Compound, Symmetry, System, Method, Theoretical band gap [eV], lab value
Ga₂O₃, R3m, -, GW (G0W0@PBE), 3.51, Ga2O3 (C2/m): band gap = 4.9 eV (direct)
Ni₃SbSn₂, P6/mmm, -, HISS, 0.00, -
SnS, I4/m, -, HLE16, 1.69, "SnS (Pnma): band gap = 1.06 eV (single crystal, 300 K, indirect, XPS and IPES)"
PdAgC4N4, Cmcm, -, GGA-PBEsol, 0.00, -
YZn₂Ge, P4/mmm, +2.4% isotropic strain within the (001) plane, r2SCAN+rVV10, 0.00, -
Ti₂Zr₄N₃, Cm, same cell size and shape as Ti₂Nb₄N₃, HSE06, 0.00, -
Ga₃P₂Sb, Imm2, -, GLLB-SC, 1.21, "Ga3P2Sb (alloy, F-43m): band gap = 1.7 eV (film, spectroscopic ellipsometry)"
Ir₂PtNi, Pmmm, -, PBEsol+DMFT, 0.00, -
HfZr3C4, Pm-3m, -, HSE06, 0.00, -
CsHF, C2/m, at 4.5 gigapascals, DD-RSH-CAM, 10.46, -
N2S3O2, C2/c, -, HSE12, 2.46, -
ZrCu₂Ge₂, I4/mmm, -, LDA, 0.00, -